Calculated properties

## tetragonal Pb4CGe3 [P-4m2]
rev-vdW-DF2 results
remark: without LO-TO splitting
top optical phonon: 354 cm⁻¹

## tetragonal BaMg4Ga2Si [P4/mmm]
r2SCAN results
lowest optical phonon at the zone centre (negative if imaginary): 92.19 cm⁻¹

## NiAs-type magnesium selenide
HLE16 results
mean electronic relative permittivity: 5.424
long-wavelength refractive index (mean over directions): 2.329
birefringence (extraordinary less ordinary index): -0.024
experimental value: MgSe (rock salt, Fm-3m): refractive index = 2.44 (at 589 nm); MgSe (rock-salt, Fm-3m): electronic permittivity = 5.95

## orthorhombic HfZr2N [Immm]
PBEsol results
transverse speed of sound in a polycrystal: 2.487 km/s
elastic Debye temperature: 319.2 K

## hexagonal CaMg6Sc [P-6m2]
PBEsol results
resistivity at 300 K: 20 μΩ cm

## rhombohedral BiAlF6 [R-3], pressure: 12 GPa
PET-MAD-S 1.6 (machine-learned potential) results
volume: 11 Å³ per atom

## trigonal Co3Ag2Ru3 [P3m1]
r²SCAN+rVV10 results
remark: not the ground state
volume: 13 Å³ per atom

## monoclinic Ti2TaMoC4 [P2/m]
PBEsol results
bulk modulus: 309 GPa

## rhombohedral Ca4N2ClI [R-3m], +2.4% (11-20) biaxial strain
LDA results
energy relative to the unstrained cell: 9.218 meV/atom
mean in-plane stress, positive in tension: 3.095 GPa

## monoclinic CsI2 [C2/m]
r2SCAN results
shortest distance from Cs to its first shell of neighbours: 3.857 Å
longest distance from Cs to its first shell of neighbours: 4.284 Å

## monoclinic Rb2CsKAg4S4 [C2/m], +2% (100) biaxial strain
HSE06 results
lowest optical phonon at the zone centre (negative if imaginary): 44.11 cm⁻¹

## rhombohedral Hg2STe [R3m]
r2SCAN results
density of states within about 0.2 eV of the Fermi level: 0.063 states/eV per atom

## tetragonal NbBiO5 [P4/n]
PBEsol results
remark: doubtful: the gap is so narrow that the bands may be inverted
mean electron mass: 0.42 electron masses

## rhombohedral In2SnSb [R3m]
vdW-DF-cx results
remark: doubtful: it includes the strain energy of another functional's geometry
energy of formation: 0.1 eV per atom

## Mg3Y2O6 [R3m]
PBEsol results
bulk modulus: 116 GPa

## post-perovskite MgGeO3 [Cmcm]
GW (G0W0@r²SCAN) results
calculated band gap: 5.5 eV
experimental value: MgGeO3 (Pbca): optical gap = 5.68 eV (polycrystal, 295 K, diffuse reflectance)

## monoclinic Ba2BiTaO6 [C2/m], +3% (100) biaxial strain
optB88-vdW results
calculated smallest direct gap: 2.507 eV
experimental value: Ba2BiTaO6 (R-3): band gap = 3.2 eV (film, 40 nm, optical absorption)

## tetragonal InAlSb2 [P-4m2], under biaxial strain of +1.6% in the (001) plane, other dimensions fixed
r2SCAN results
calculated smallest direct gap: 0.707 eV

## Sr4Te2BrCl3 [Cm]
r²SCAN+D3(BJ) results
volume: 32 Å³ per atom

## rhombohedral CaLaNO [R3m]
PET-OMat-S (machine-learned potential) results
bulk modulus: 99 GPa

## rhombohedral RbK2Ag3Sb2 [R-3m]
PBEsol results
remark: doubtful
mean electronic relative permittivity: 9.139
long-wavelength refractive index (mean over directions): 3.023

## orthorhombic Y2PtCuAl4 [Amm2]
optB86b-vdW results
calculated band gap: 0.0 eV

## tetragonal ZrCrAu8 [P4/m]
PET-OMat-S (machine-learned potential) results
shear modulus (Hill average): 36.21 GPa
Young's modulus (Hill average): 98.40 GPa
elastic constant C11: 145.4 GPa
elastic constant C12: 90.32 GPa
elastic constant C13: 104.9 GPa
elastic constant C33: 160.7 GPa

## tetragonal GaAlPBi [P-4m2]
PBE0-1/3 results
calculated smallest direct gap: 1.397 eV

## tetragonal KCdP [P4/nmm]
PBEsol results
bulk modulus: 33 GPa

## orthorhombic SrPtZn2Ga [Imm2]
LDA results
energy of formation: -0.5 eV per atom

## tetragonal LiAgAl2S4 [I-4], constrained to the LiAgAl2Se4 lattice
WC results
calculated smallest direct gap: 2.270 eV

## tetragonal RhPt2Mg3 [P4/mmm]
MACE-MPA-0 (machine-learned potential) results
elastic constant C44: 77.78 GPa
Poisson's ratio (Hill average): 0.366

## CsHg2 [Imma]
HSE06 results
remark: doubtful: it relaxed to a cell whose proportions differ from the given one's by over 8%
lowest optical phonon at the zone centre (negative if imaginary): 12.17 cm⁻¹

## cubic ZrRuCoGa [F-43m]
r2SCAN results
density of states within about 0.2 eV of the Fermi level: 0.100 states/eV per atom

## monoclinic RbAuClF2 [C2/m]
rev-vdW-DF2 results
remark: doubtful
hole mass (harmonic mean over directions): 2.470 m_e

## rhombohedral Cd2HgZn2Se5 [R3m]
r2SCAN results
lowest optical phonon at the zone centre (negative if imaginary): 20.92 cm⁻¹
mean lattice thermal conductivity at 300 K: 1.609 W/(m K)